First-principles data

Calculations on V7CrCa12O32 (P1) with DFT-HSE06 yield a calculated bandgap of 2.62 eV.
Experimentally, MnSrO3 (4H hexagonal perovskite, P63/mmc) has a band gap of 2.5 eV (film, UV-Vis transmission). Calculations on alpha-MnSrO3 (P63/mmc) with DFT-HSE06 yield a calculated bandgap of 3.54 eV.
With DFT-r2SCAN, we obtain for Ba4NiRe2O12 (R3m) a calculated bandgap of 1.76 eV.
With DFT-HSE06, we obtain for SrPbO2 (P21/m) a calculated bandgap of 3.18 eV.
With DFT-HSE06, we obtain for MnCuSm2O6 (P21/c) (remark: 4f levels left out) a calculated bandgap of 2.54 eV.
With DFT-r2SCAN, we obtain for Sn2ZnBeAs4 (I-4) a calculated bandgap of 0.80 eV.
With DD-r2SCANH with spin-orbit coupling, we obtain for beta-BaB4O7 a calculated bandgap of 10.19 eV.
Calculations on CaB2C6 (Cmmm) with DFT-HSE06 yield a calculated bandgap of 0.00 eV.